Calculated properties

At the HSE06+D3 level, Bi2O(SeO3)(SeO4) (#15) shows a calculated minimum vertical gap between the valence and conduction bands of 4.22 eV, a calculated Eg^SOC of 3.52 eV, a mass density of 6.77 g/cc and a decomposition energy ΔEd (compound minus competing phases) of 36 meV atom⁻¹.

At the r2SCAN+rVV10 level, KTaSe2 (#194) shows a calculated minimum vertical gap between the valence and conduction bands of 1.18 eV.

According to hybrid DFT (HSE06), ZrSnO3 (R-3) has a calculated minimum vertical gap between the valence and conduction bands of 3.80 eV.

At the hybrid DFT (HSE06) level, CdZnBe3S5 (#4) shows a calculated minimum vertical gap between the valence and conduction bands of 4.41 eV.

At the hybrid DFT (HSE06) level, Al2AsP (#156) shows a calculated minimum vertical gap between the valence and conduction bands of 2.73 eV and a calculated Eg^SOC of 2.31 eV.

According to hybrid DFT (HSE06), RuSO4 (#63) has a calculated minimum vertical gap between the valence and conduction bands of 2.76 eV.

According to r2SCAN+U, MoO3 (#176) has a calculated minimum vertical gap between the valence and conduction bands of 3.43 eV. Experiment gives MoO3 (orthorhombic alpha-MoO3, Pnma) a smallest direct gap of 3.2 eV (nanostructure, diffuse reflectance spectroscopy).

According to hybrid DFT (HSE06), Sr3Ge2Te6 (R-3c) has a calculated minimum vertical gap between the valence and conduction bands of 1.80 eV, a calculated Eg^SOC of 1.66 eV, a mass density of 4.75 g/cc and a decomposition energy ΔEd (compound minus competing phases) of 60 meV atom⁻¹.

According to hybrid DFT (HSE06), Li3NdAs2 (#164) (remark: 4f levels left out) has a calculated minimum vertical gap between the valence and conduction bands of 1.37 eV and a calculated Eg^SOC of 0.46 eV.

According to hybrid DFT (HSE06), Sr3SiO5 (#130) has a calculated minimum vertical gap between the valence and conduction bands of 5.51 eV, a mass density of 4.63 g/cc and a decomposition energy ΔEd (compound minus competing phases) of 6 meV atom⁻¹.

According to hybrid DFT (HSE06), BaLaSbO (#129) has a calculated minimum vertical gap between the valence and conduction bands of 0.55 eV and a calculated Eg^SOC of 0.34 eV.

According to hybrid DFT (HSE06), Al4Nb3O14 (#2) has a calculated minimum vertical gap between the valence and conduction bands of 1.99 eV.

At the DFT (r2SCAN) level, Pb12O17 (#10) shows a calculated minimum vertical gap between the valence and conduction bands of 1.06 eV.

At the r2SCAN+rVV10 level, Zn2In2GaAs3Te2 (#1) shows a calculated minimum vertical gap between the valence and conduction bands of 0.84 eV.

At the hybrid DFT (HSE06) level, CaCu3Ti4O12 (Im-3) shows a calculated minimum vertical gap between the valence and conduction bands of 3.32 eV. Experiment gives CaCu3Ti4O12 (Im-3) a smallest direct gap of 2.2 eV (powder, optical absorption at room temperature).

At the hybrid DFT (HSE06) level, AgCr2F7 (#74) shows a calculated minimum vertical gap between the valence and conduction bands of 3.58 eV.

According to hybrid DFT (HSE06), YCuOS (#129) has a calculated minimum vertical gap between the valence and conduction bands of 2.69 eV, a calculated Eg^SOC of 2.68 eV, a mass density of 5.46 g/cc and a decomposition energy ΔEd (compound minus competing phases) of 26 meV atom⁻¹.

At the hybrid DFT (HSE06) level, Ba8Sr8Y8Al5Si3O37N3 (P1) shows a calculated minimum vertical gap between the valence and conduction bands of 4.16 eV and a calculated Eg^SOC of 4.16 eV.

According to r2SCAN+rVV10, ThMg2TlP2N (#129) has a calculated minimum vertical gap between the valence and conduction bands of 0.90 eV.

According to hybrid DFT (HSE06), K3Cu3Nb2O2Te6 (I213) has a calculated minimum vertical gap between the valence and conduction bands of 2.04 eV and a calculated Eg^SOC of 1.94 eV.

According to r2SCAN+rVV10, CdBeS2 (#122) has a calculated minimum vertical gap between the valence and conduction bands of 2.95 eV.

At the hybrid DFT (HSE06) level, Gd3BiO6 (#12) shows a calculated minimum vertical gap between the valence and conduction bands of 3.09 eV.

According to hybrid DFT (HSE06), CsCdP (#63) has a calculated minimum vertical gap between the valence and conduction bands of 1.69 eV.

According to hybrid DFT (HSE06), Na3SbO (#8) has a calculated minimum vertical gap between the valence and conduction bands of 1.35 eV and a calculated Eg^SOC of 1.25 eV.